DFT results

Na2CeYSe4 (C2/m); DFT-r2SCAN; largest spin moment on one atom: 0.991 μB
CsPtNiF5 (Imma); PBE+U; largest spin moment on one atom: 1.830 μB
MnCl2 (C2/m), +3% shear strain between [010] and [100]; DFT-r2SCAN; largest spin moment on one atom: 4.413 μB
InCr2FeO4Br4, freestanding sheet, on the lattice of InCr2FeO4Cl4; DFT-HSE06; largest spin moment on one atom: 3.990 μB
Na3Gd3WSi4 (P3m1); PBE+U; largest spin moment on one atom: 6.980 μB
CdMnSe2 (C2/m), +1% biaxial strain in the (010) plane; LAK; largest spin moment on one atom: 4.368 μB
Ge3CoAs3 (P21); DFT-PBE; largest spin moment on one atom: 0.000 μB
MgMn2Te3 (P-3m1); DFT-PBEsol; largest spin moment on one atom: 4.085 μB
Li2Co3B (P4332); DFT-PBE; largest spin moment on one atom: 1.070 μB
LaYTi2O6 (P3m1), on the lattice of LaYSc2O6; WC; largest spin moment on one atom: 0.954 μB
Ba2LaRuO6 (P-1), -1% uniaxial strain along [100]; HSE06@PBE; largest spin moment on one atom: 1.988 μB [experiment: unstrained Ba2LaRuO6 (P-1): ordered moment 1.96 μB (powder, for Ru, neutron diffraction)]
CsCrF3 (C2/m); DFT-PBE; largest spin moment on one atom: 3.993 μB
TaTiV2O8 (Cm), -2% biaxial strain in the (001) plane; r2SCAN+D3(BJ); largest spin moment on one atom: 1.129 μB
SrFeGe2O6 (C2/c); PBE+U; largest spin moment on one atom: 3.760 μB
Zn2NiO3 (P-3m1), -2% biaxial strain in the (0001) plane; DFT (LDA); largest spin moment on one atom: 1.477 μB
HfVB2 (P63/mmc); DFT-PBE; largest spin moment on one atom: 0.000 μB
CoNiZn8O10 (Cm); PBE+U; largest spin moment on one atom: 2.700 μB
orthorhombic CrVO4 (Cmcm), -0.5% uniaxial strain along [001]; DFT-HSE06; largest spin moment on one atom: 2.856 μB [experiment: unstrained CrVO4 (CrVO4 type, Cmcm): ordered moment 2.1 μB (for Cr, neutron diffraction)]
EuZnAlP2 (P2/m); DFT-PBEsol; largest spin moment on one atom: 6.719 μB
Sr3B2V3O12 (P-62m); DFT-r2SCAN; largest spin moment on one atom: 1.100 μB
RbLaCrO4 (Pbcm); DFT-r2SCAN; largest spin moment on one atom: 2.040 μB
Sr2RuTiO6 (P4/mmm); DFT-PBE (remark: doubtful); largest spin moment on one atom: 0.483 μB
Na4Ag2Co3O6 (C2/c); DFT-r2SCAN; largest spin moment on one atom: 2.560 μB
YGdO3 (P3m1), +2% uniaxial strain along [1-100]; DFT-PBEsol; largest spin moment on one atom: 6.774 μB; energy relative to the unstrained cell: 1.349 meV/atom; uniaxial stress, positive in tension: 1.460 GPa